DFT results

Crystal, Space group, System, Functional, Atomic volume [Å³ per atom], experiment
Mg2CdSe3, Cc, -, DFT-r2SCAN, 27.1, -
Sc3RuSi3, Pnma, -, r²SCAN+rVV10, 17.0, -
LuMn2Ga2C, P4/mmm, -, DFT-r2SCAN, 14.7, -
In2AsS, P4/mmm, -, r²SCAN+rVV10, 22.1, -
CaZn7O8, P3m1, -, DFT-HSE06, 12.5, -
NaCoPO4, Pnma, -, r²SCAN+rVV10, 10.6, "NaCoPO4 (P21/c): volume 13.75 Å³/atom (150 K, diffraction)"
Cd2ZnSe3, Imm2, -, DFT-HSE06, 26.9, -
A-site-ordered perovskite CaPd3V4O12, -, -, DFT-r2SCAN, 10.1, "volume 10.14 Å³/atom (300 K, diffraction)"
NdSe2, P21/c, -, r²SCAN+rVV10, 24.8, -
Ho3AlC3, Pnma, -, r²SCAN+D4, 15.2, -
LaCoGe, P4/nmm, non-spin-polarized, DFT-r2SCAN, 20.7, LaCoGe (P4/nmm): volume 20.60 Å³/atom (diffraction)
ThFe5, P6/mmm, -, DFT-r2SCAN, 15.3, volume 15.34 Å³/atom (diffraction)